DFT results

[r²SCAN] Zr6NiBi2 (space group P-62m) (remark: metallic, and in good metals electrons carry most of the heat): ratio of bulk to shear moduli (K/G) = 1.86, longitudinal elastic wave velocity (v_l) = 4.76 km s⁻¹, transverse elastic wave velocity v_t = 2.66 km s⁻¹, v_m = 2.96 km s⁻¹, Debye temperature = 314 K, lower limit of lattice thermal conductivity = 0.71 W/m·K
[r2SCAN+rVV10] ordered NaInTe0.5S1.5 (space group C2): formation energy from the elements = -0.96 eV/atom
[HSE] KH2PO4 (space group P21/c): computed band gap E_g = 7.31 eV; vs lab value: KH2PO4 (tetragonal paraelectric, I-42d): band gap = 7.6 eV
[HSE] C9H11NOS (space group P-1): computed direct gap E_g^dir = 4.38 eV, computed electronic band gap E_g with SOC included = 4.29 eV
[HSE] K3Pr2AcS6 (space group C2/m) (remark: 4f levels left out): computed direct gap E_g^dir = 3.55 eV, computed electronic band gap E_g with SOC included = 3.28 eV, computed direct gap E_g,dir with spin-orbit coupling included = 3.51 eV
[r2SCAN+rVV10] C18H16S2 (space group P-1): hole eff. mass (10° from a) = 6.9 m0, effective mass of holes at an angle of 5° to [111] = 16 m0, effective mass of holes at an angle of 6° to [01−1] = 18 m0
[HSE] PN2H (space group P2/c): computed direct gap E_g^dir = 6.43 eV, computed electronic band gap E_g with SOC included = 6.42 eV
[r2SCAN + SOC] ThSe3 (space group P2_1/m): r2SCAN band gap with spin-orbit coupling = 1.44 eV
[r²SCAN] Mg5NiRh4 (space group P4/mmm): average net Bader charge per Mg atom = 1.58 e, average net Bader charge per Ni atom = -1.34 e, average net Bader charge per Rh atom = -1.64 e
[r²SCAN] CaPd2In2 (space group P4/nmm): principal component of the electric field gradient at the calcium site = 0.11 ×10²¹ V/m², quadrupole asymmetry parameter for calcium = 0.00, magnitude of the Ca quadrupole coupling constant = 0.106 MHz, highest-frequency Ca NQR line = 0.023 MHz
[r²SCAN] TaCrNi14 (space group P4/mmm): formation energy from the elements = -0.05 eV/atom
[r²SCAN] Cu2Zn3Ga (space group C2/m): formation energy from the elements = -0.07 eV/atom